* Tl3Cr2O8 (space group R-3m): HSE06 hybrid DFT calculated E_g^dir 0.91 eV, bandgap calculated with spin–orbit coupling (SOC) 0.76 eV
* K2Cr2TiS6 (space group No. 12): HSE06 hybrid DFT calculated E_g^dir 1.87 eV
* Pb2SnSe3 (space group No. 71): r2SCAN+rVV10 calculated E_g^dir 0.09 eV, bandgap calculated with spin–orbit coupling (SOC) 0.21 eV [experimental value: Pb2SnSe3 (alloy, Fm-3m): band gap = 0.1 eV (film, doped, 2 K, infrared Landau-level magneto-spectroscopy)]
* Rb6Cu2O5 (space group No. 8): HSE06 hybrid DFT calculated E_g^dir 2.75 eV
* Cs3Sr2CaBr9 (space group No. 164): HSE06 hybrid DFT calculated E_g^dir 5.64 eV, bandgap calculated with spin–orbit coupling (SOC) 5.42 eV
* Pa2H2SeS2 (space group No. 166): HSE06 hybrid DFT calculated E_g^dir 1.15 eV
* BaH2TeO2F4 (space group Pmn21): HSE06 hybrid DFT calculated E_g^dir 6.45 eV, bandgap calculated with spin–orbit coupling (SOC) 6.19 eV, calculated smallest same-k valence-to-conduction gap with SOC 6.22 eV [experimental value: optical gap = 5.9 eV]
* Cs2PdNp3O12 (space group R-3m): r2SCAN+U calculated E_g^dir 1.39 eV, bandgap calculated with spin–orbit coupling (SOC) 1.27 eV